Simulation summary

With DFT-LDA, we obtain for SnSi$_2$Ge$_3$ (Imm2) (remark: doubtful: the gap is so narrow that the bands may be inverted) an electron effective mass m* of 0.26 m0. Calculations on the (110) surface plane of IrNi$_2$Au (Pmmm) (4.3 Å thick) with DFT (PBE) yield a density of states within about 0.2 eV of the Fermi energy of 1.280 states/eV per atom, a DOS spin polarization near E$_F$ of -36.06 % and a maximum spin magnetic moment on a single atom of 0.941 μB. Calculations on NdLaBr4 (C2/m) with PBE+D3(BJ) (remark: doubtful) yield a density of states within about 0.2 eV of the Fermi energy of 0.665 states/eV per atom and a DOS spin polarization near E$_F$ of 70.89 %. Calculations on TiRhCoAl (P4mm) with RPBE (remark: doubtful: it includes the strain energy of another functional's geometry) yield a ΔE$_f$ of -0.69 eV/atom. Calculations on Cd2SSe (P-4m2) (under +1.5% of biaxial strain in the (001) plane) with DFT-LDA yield a theoretical largest energy gap near the Fermi level of 0.465 eV and a theoretical ε(lowest unoccupied) − ε(highest occupied) of 0.465 eV. Calculations on Co-site Ga (Ga$_{Co}$) (6-fold site) in Co$_9$S$_8$ (Fm$\bar{3}$m) (1 of 18 replaced) with r2SCAN+rVV10 (remark: doubtful: it includes the strain energy of another functional's geometry) yield a substitution energy of 1.67 eV. With DFT-LDA, we obtain for a (10$\bar{1}$0)-oriented slab of AlAs (~14 Å thick, outermost As replaced by Sb) an ionization potential (IP) of 4.48 eV. With MACE-MPA-0 (machine-learned potential), we obtain for a neutral Sn-on-S antisite (Sn$_{S}$) (site 3 of 4) in SnMo$_3$S$_8$ (P$\bar{6}$m2) (36-atom cell, chemical potentials of the pure elements) (remark: doubtful: it includes the strain energy of another functional's geometry) an energy of formation of 2.46 eV. With DFT-LDA, we obtain for the (010) surface plane of NiAuSn$_8$ (C222) (11.6 Å thick) an E$_{vac}$ − E$_F$ of 4.21 eV. With EAM (force field), we obtain for TiMo (C2/m) a mean atomic volume of 16.5 Å^3/atom. With PBE+D4, we obtain for Cu2Cd Laves phase (P63/mmc) a density of states within about 0.4 eV of the Fermi energy of 0.354 states/eV per atom. Calculations on HfZrSO$_3$ (Amm2) with DFT (PBE) yield a mean atomic volume of 14.9 Å^3/atom. Calculations on a neutral vacant Te site (Vac$_{Te}$) (site 4 of 5) in ordered Sb$_2$Se$_{0.5}$Te$_{2.5}$ (P1) (supercell size: 30 atoms) with PBE0 yield a theoretical largest energy gap near the Fermi level of 0.953 eV and a theoretical ε(lowest unoccupied) − ε(highest occupied) of 0.953 eV. Calculations on a sheet of MoReS4 (Cm) (3 layers) with optB88-vdW yield a cleavage energy of 0.50 J m-2. In the lab, SiO2 (amorphous) shows a mean surface energy of 0.26 J/m² (296 K, total surface energy, anhydrous, heat of solution). Calculations on the (001) surface plane of low cristobalite (SiO$_2$) (7.1 Å thick) with DFT (PBE) yield a surface formation energy of 1.89 J m-2. With PBE+D3(BJ), we obtain for the (11$\bar{2}$0) surface plane of ordered Cd$_{0.5}$Zn$_{0.5}$Se$_{0.5}$Te$_{0.5}$ (P3m1) (6.5 Å thick) a theoretical band gap E$_g$ of 1.77 eV. With DFT (PBEsol), we obtain for YScInN$_3$ (P3m1) an a of 3.322 Å and a unit cell dimension c of 7.950 Å. Calculations on the (100) surface of ZrTiSi2 (Pmn21) (7.5 Å film) with DFT-LDA (remark: doubtful: it includes the strain energy of another functional's geometry) yield a surface formation energy of 2.18 J m-2. Calculations on the (110) surface plane of MnAu$_4$ (I4/m) (9.1 Å thick) with r2SCAN meta-GGA (remark: doubtful: it includes the strain energy of another functional's geometry) yield a surface formation energy of 1.15 J m-2. With DFT-LDA, we obtain for the (11$\bar{2}$0) surface plane of YAlN$_2$ (R$\bar{3}$m) (8.0 Å thick) (remark: doubtful: it includes the strain energy of another functional's geometry) a surface formation energy of 2.37 J m-2. Calculations on In2Ga3As2N3 (C2) with DFT (PBEsol) (remark: doubtful) yield a Debye temperature derived from elastic moduli of 378.4 K. With DFT (PBE), we obtain for a 2D sheet of VPt$_2$Se$_6$ (C2/m) (2 ML) (remark: doubtful: the cells may differ in a second way, such as a distortion that only some of them made, so their differences needn't come from the stated change) a theoretical band gap E$_g$ of 0.22 eV. With DFT (PBE), we obtain for In substituting for Si (site 3 of 4) in Si7C6Ge (Imm2) (7.14% In) (remark: doubtful: the k-mesh, or the interpolation on it, may be too coarse) a density of states within about 0.4 eV of the Fermi energy of 0.034 states/eV per atom. With DFT (PBE), we obtain for the (11$\bar{2}$0) surface plane of AgCd (P$\bar{6}$m2) (9.0 Å thick) (remark: doubtful) a density of states within about 0.2 eV of the Fermi energy of 0.335 states/eV per atom. Calculations on Se (Pm$\bar{3}$m) with r2SCAN+D4 yield a density of states within about 0.4 eV of the Fermi energy of 0.477 states/eV per atom. Calculations on a 2D sheet of ordered LaCI$_{0.5}$Br$_{0.5}$ with DFT (PBE) yield a density of states within about 0.4 eV of the Fermi energy of 0.295 states/eV per atom. Calculations on InAlTe$_3$ (Cm) with DFT-LDA yield a density of states within about 0.2 eV of the Fermi energy of 0.298 states/eV per atom. Calculations on the (010) surface of BiSbSeTe2 (Cm) (8.5 Å film) with DFT-LDA yield an ionization potential (IP) of 4.90 eV. Calculations on a 2D sheet of Hf$_2$SnS$_3$Se$_3$ (Cm) (2 ML) with PBE0@PBE yield a theoretical band gap E$_g$ of 1.81 eV. When PtCoO2 (R-3m) is measured, a = 2.82, c = 17.8 Å (delafossite). Calculations on delafossite PtCoO$_2$ with DFT (PBEsol) yield an a of 2.808 Å and a unit cell dimension c of 17.73 Å. Calculations on Hf$_4$CN$_3$ (R$\bar{3}$m) with DFT (PBEsol) yield an a of 3.198 Å, a unit cell dimension c of 31.32 Å, a density ρ of 13.79 g/cm³, a mean nearest-neighbour (NN) spacing of 2.250 Å and a shortest interatomic distance d$_{min}$ of 2.247 Å. With DFT (PBEsol), we obtain for a 2D sheet of TiSSe (remark: doubtful: the average over energy may be far from the value at the Fermi level itself, and can even change the other way) a density of states within about 0.4 eV of the Fermi energy of 0.242 states/eV per atom.